Within r2SCAN, tetragonal ordered GaSb₀.₅P₀.₅ in I4̄2d is found to have a cell volume per atom of 24.1 Å³ per atom. Within r2SCAN+rVV10, kieserite-type CoSeO₄·H₂O is found to have a cell volume per atom of 10.4 Å³ per atom. hexagonal LiBC in P6₃/mmc was studied in optB86b-vdW, where its cell volume per atom equals 7.6 Å³ per atom. rhombohedral TiScN₂ in R3̄m was studied in PBEsol, where its cell volume per atom equals 10.1 Å³ per atom. Within r2SCAN, NaYW2O8 in I-4 is found to have a cell volume per atom of 12.6 Å³ per atom. Within r2SCAN+rVV10, triclinic ZnHPO₄·H₂O in P1 is found to have a cell volume per atom of 10.7 Å³ per atom. hexagonal BaSb in P6̄2m was studied in r2SCAN, where its cell volume per atom equals 43.7 Å³ per atom. Within r2SCAN, Ti4Fe2As3 in Amm2 is found to have a cell volume per atom of 14.6 Å³ per atom. orthorhombic Sc₃SbO₇ in Cmcm was studied in HSE06, where its cell volume per atom equals 11.4 Å³ per atom. As measured, Na3CrF6 (P21/c) has a volume of 12.39 Å³/atom (diffraction). Na3CrF6 in P21/c was studied in r2SCAN+U, where its cell volume per atom equals 12.1 Å³ per atom. Ta5Rh in C2/m was studied in r2SCAN+rVV10, where its cell volume per atom equals 17.0 Å³ per atom. rhombohedral PrBa₂SbO₆ in R3̄ was studied in r2SCAN, where its cell volume per atom equals 16.0 Å³ per atom. cubic InCu₂Th in Fm3̄m was studied in r2SCAN, where its cell volume per atom equals 19.6 Å³ per atom. Within r2SCAN+rVV10, orthorhombic V₂Zn₃O₈ in Cmce is found to have a cell volume per atom of 11.0 Å³ per atom. When Ti4AlN3 (P63/mmc) is measured, the volume is 11.33 Å³/atom (diffraction). hexagonal Ti₄AlN₃ in P6₃/mmc was studied in r2SCAN+rVV10, where its cell volume per atom equals 11.2 Å³ per atom. Within HSE06, tetragonal AlMg₂CuSe₄ in I4̄ is found to have a cell volume per atom of 24.1 Å³ per atom.